Simulation summary

With DFT-PBE, we obtain for Eu3GaO (Pm-3m) (-1.5% uniaxial strain along [111]) a unit-cell parameter a of 4.940 Å, a crystallographic density Dx of 7.462 g cm⁻³, a mean NN distance of 2.670 Å, a distance from europium to the closest atom in its first coordination shell of 2.470 Å, a longest Eu–X distance (X = first-shell neighbor) of 2.470 Å and a strain averaged over the two transverse directions of 0.411 %.
Calculations on SnHf2SiO8 (Cmm2) with DFT-PBE yield an electron effective mass m* of 0.47 m₀.
Calculations on Ca3PSb (P3m1) (at 2 GPa) with DFT-PBEsol yield a computed lowest direct band-gap energy E_dir of 1.436 eV.
Calculations on α-magnesium metal with rev-vdW-DF2 yield a volume of 23 Å³ per atom. In the lab, it shows a volume of 23.79 Å³/atom (diffraction).
Calculations on Cu2GaAlO4 (P-3m1) (+0.5% uniaxial strain along [11-20]) with DFT-PBEsol yield a lowest optical phonon frequency at Γ (imaginary shown as negative) of 60.82 cm-1, an average high-frequency dielectric constant of 5.775 and a directionally averaged long-wavelength refractive index of 2.403.
Calculations on bcc elemental iron (Im-3m) with revTPSS yield a total magnetic moment per atom of 2.2 Bohr magnetons per atom. As measured, it has a saturation moment per atom of 2.219 μB (bcc, extrapolated to 0 K).
With DFT-r2SCAN, we obtain for Cd5S3Se2 (R3m) (-1% biaxial strain in the (0001) plane) an energy relative to the unstrained structure of 1.544 meV per atom and a mean biaxial stress (tension positive) of -0.934 GPa.
With DFT-PBEsol, we obtain for Ni2SbBr (P-4m2) a lowest optical phonon frequency at Γ (imaginary shown as negative) of 76.84 cm-1.
With DFT-PBEsol, we obtain for TaNbV2O10 (Pm) a directionally averaged hole effective mass (harmonic mean) of 2.388 m₀, a G_VRH of 47.17 GPa, an isotropic Young's modulus in the Voigt–Reuss–Hill (VRH) scheme of 127.5 GPa, a Poisson's ratio νH in the Hill approximation of 0.351 and a longitudinal acoustic velocity (polycrystalline average) of 6.468 km/s.
Calculations on hcp Au (P63/mmc) with DFT-PBE (remark: without LO-TO splitting) yield an ω_max(Γ) of 135 cm-1.
Calculations on Sn2HfGeSi2N8 (Cm) (-1.6% uniaxial strain along [001]) with DFT-PBEsol yield a unit-cell parameter a of 10.29 Å, a unit-cell parameter b of 6.083 Å, a lattice constant c of 5.908 Å, a crystallographic density Dx of 7.117 g cm⁻³, a mean NN distance of 1.897 Å and a distance from hafnium to the closest atom in its first coordination shell of 2.076 Å.
With PET-OMat-S (machine-learned potential), we obtain for In3Al4P3As4 (R3m) (remark: without LO-TO splitting) an ω_max(Γ) of 430 cm-1.
Calculations on TaMoN (P4/nmm) with DFT-r2SCAN yield a density of states N(E) averaged over approximately EF ± 0.2 eV of 0.252 states/eV per atom.
Calculations on dimagnesium titanate (P-3m1) with rigid-ion Morse (force field) (remark: without LO-TO splitting) yield an ω_max(Γ) of 832 cm-1. As measured, Mg2TiO4 (alloy, Fd-3m) has a highest zone-centre phonon of 728 cm⁻¹ (Raman spectroscopy).
With DFT-r2SCAN, we obtain for NdFeS3 (Pm-3m) a computed E_gap of 0.0 eV.
Calculations on ScGaAl2N4 (P-42m) (at 10 GPa) with DFT-PBEsol yield a static relative permittivity of 10.
With DFT-PBE, we obtain for SnPbSi2P2As2 (Cm) (remark: doubtful: it includes the strain energy of another functional's geometry) a ΔEf of 0.1 eV per atom.
With DFT-PBE, we obtain for PrGa2Al2 (I4/mmm) a computed E_gap of 0.0 eV.
Calculations on β′-AgZn (Pm-3m) (+1.5% uniaxial strain along [110]) with DFT-PBEsol (remark: doubtful: the k-mesh, or the interpolation on it, may be too coarse) yield a crystallographic density Dx of 9.514 g cm⁻³, a mean NN distance of 2.699 Å, a distance from silver to the closest atom in its first coordination shell of 2.699 Å, a longest Ag–X distance (X = first-shell neighbor) of 2.699 Å and a strain averaged over the two transverse directions of -0.687 %.
Calculations on KFeSe2 (C2/c) (-3% biaxial strain in the (001) plane) with DFT-PBE (remark: not the ground state) yield a total magnetic moment per atom of 0.7 Bohr magnetons per atom.
With DFT-r2SCAN, we obtain for CsNa2NiF5 (P4/mbm) a largest atomic spin magnetic moment of 1.720 μB.
With PBE+U, we obtain for Eu3Ti2O7 (I4/mmm) a ΔEf of -3.5 eV per atom.
Calculations on zirconium orthosilicate (Pmma) (on the lattice of TiSiO4) with DFT-r2SCAN yield a computed E_gap of 5.0 eV. As measured, unstrained ZrSiO4 (body-centred tetragonal, I41/amd) has a band gap of 6.5 eV (approximate experimental value).
With DFT-PBEsol, we obtain for TlAlAs2 (P4/mmm) (at 1.5 GPa) (remark: doubtful) a density of states N(E) averaged over approximately EF ± 0.2 eV of 0.377 states/eV per atom.